GGA-PBEsol run on Li2MgSiTe4 [I-4], on the lattice of Li2MgGeTe4 finished: calculated bandgap energy = 1.74 eV
HSE run on Al5PdY [P4/mmm] finished: c33 = 204.7 GPa, c44 = 58.94 GPa, VRH Poisson's ratio = 0.218, isotropic aggregate V_P = 6.531 km s⁻¹, transverse acoustic velocity v_T in polycrystalline form = 3.922 km s⁻¹, Debye temperature Θ_D from the average sound velocity = 491.1 K
r²SCAN run on Ga2S3 [I41md], +1% uniaxial strain along [001] finished: volume per atom = 24.6 A^3/atom; vs experiment: unstrained Ga2S3 (Cc): volume 21.34 Å³/atom (294 K, diffraction)
DD-r²SCANH run on thiourea (CH4N2S) [Pnma], at 6 GPa finished: calculated bandgap energy = 5.15 eV